First-principles data

crystal, space group, case, lab value, functional, volume [Å³/atom]
GaB3N2P2, Amm2, at a pressure of 4.5 GPa, -, DFT-LDA, 10
cubic Ag2O, Pn-3m, at a pressure of 2 GPa, Ag2O (Pn-3m) at ambient pressure: volume = 17.98 Å³/atom (diffraction), r2SCAN meta-GGA, 18
HgZn3S4, P3m1, -, -, Stillinger-Weber (force field), 21
low quartz (SiO2), -, at a pressure of 4 GPa, "SiO2 (P3221) at ambient pressure: volume = 12.58 Å³/atom (298 K, diffraction)", Vashishta (force field), 12
Co2NiTe4, Fd-3m, -, -, DFT-LDA, 20
Zn4Hg4S7Se, P3m1, -3% [0001] uniaxial strain, -, PET-OMat-S (machine-learned potential), 24
TlNaO2, R-3m, -, -, revPBE+D3(BJ), 14
Sr2NaSiI, P4mm, -, -, PBEsol+D3(BJ), 39
Zn4SSe3, P4/mmm, -, -, PET-OMat-S (machine-learned potential), 19
ZrWHf2N4, P-3m1, -, -, GGA-PBEsol, 11
Ge3Si2, R-3m, (0001)-plane biaxial strain: +2.4%, -, GGA-PBEsol, 22
Co2BaCN, Fmmm, (001)-plane biaxial strain: +1.5%, -, GGA-PBEsol, 17
HgCd5Se6, P-3m1, at a pressure of 1 GPa, -, GGA-PBEsol, 22
Sn2CdMgO6, R3, (0001)-plane biaxial strain: +1%, -, MACE-MPA-0 (machine-learned potential), 13
ScNa3As2, Cmmm, at a pressure of 8 GPa, -, GGA-PBE, 25
MoWTi2Si4, Pm, -, -, GGA-PBE, 15
YNi2B2C, I4/mmm, at 10 GPa, -, GGA-PBEsol, 10
Sn3S2Se, P-3m1, -, -, GGA-PBEsol, 25
hexagonal La2O3, P-3m1, (0001)-plane biaxial strain: -0.8%, unstrained La2O3 (Ia-3): volume = 18.62 Å³/atom (diffraction), GGA-PBEsol, 16
HfTiO4, Pmn21, -1.2% biaxial strain in the (010) plane, -, GGA-PBEsol, 18
KBiHf2O6, Amm2, -, -, GGA-PBE, 14
AlAg, P-6m2, +2.4% [0001] uniaxial strain, unstrained AlAg (R-3m): volume = 17.18 Å³/atom (diffraction), SevenNet-0 (machine-learned potential), 17
VTiGe2Si2, F222, -, -, PET-OMAD-S (machine-learned potential), 14
CdMgSSe, Pmm2, -, -, GGA-PBE, 26